Calculated properties

We ran r²SCAN on Ag<sub>2</sub>AlInTe<sub>4</sub> (Pmn2<sub>1</sub>) and found that its net moment is 0.00 μB per atom.
When the (211) surface of Pt6GaAl (Fm-3m) is calculated with r²SCAN, the surface energy is 1.91 J/m².
When Cu<sub>6</sub>Ge<sub>19</sub>O<sub>32</sub> (P2/m) (wavelength: 555, thickness: 200) is calculated with r²SCAN, from the optical spectrum, the plasma energy of the free electrons is 2.10 eV.
We ran isotropic Eliashberg theory in r²SCAN on Au<sub>3</sub>Be<sub>4</sub>Pd (R3) and found that its superconducting temperature by isotropic Eliashberg theory is 3.1 K.
We ran r²SCAN+rVV10 on NF<sub>3</sub>·HF (Cm) and found that its shear modulus is 5 GPa and its Young's modulus is 13 GPa.
We ran r²SCAN, from the optical spectrum on CaNb<sub>4</sub>O<sub>8</sub> (Cm) and found that its plasma energy of the free electrons is 1.69 eV.
We ran PBEsol on Sc2Ti2WIn (P4/mmm) and found that its energy of formation is -0.14 eV per atom.
When Ca<sub>5</sub>P<sub>8</sub> (C2/m) is calculated with r²SCAN, the volume is 22.5 Å³ per atom.
We ran r²SCAN on the (112) facet of In<sub>2</sub>PdTe<sub>4</sub>Zn (I-42m) and found that its surface energy is 0.29 J/m².
When the (10-10) surface of Ta4WGa3C (P6322) is calculated with r²SCAN, the surface energy is 2.35 J/m².
We ran r²SCAN+rVV10 on the (010) surface of CH2B3N3 (Pmm2) and found that its surface energy is 0.16 J/m².
When Rb7Pd6Se12I (R3m) is calculated with HSE06, the energy of formation is -0.84 eV per atom.
When half-Heusler AlLiSi is calculated with r²SCAN, the volume is 17.2 Å³ per atom. In the lab, AlLiSi (F-43m) shows a volume of 17.38 Å³/atom (diffraction).
When magnesite (magnesium carbonate) (R-3c) (temperature: 300, grain: 20) is calculated with HSE06, the lattice thermal conductivity along c at 300 K by the Boltzmann equation in HSE06 is 14.94 W/(m K). Measurements on it find a thermal conductivity of 5.83 W/(m K) (magnesite).
We ran r²SCAN on CaLaAs2 (P63/mmc) and found that its net moment is 0.00 μB per atom.
We ran HSE06 on Li<sub>2</sub>MgS<sub>2</sub> (P-3m1) and found that its volume is 16.0 Å³ per atom.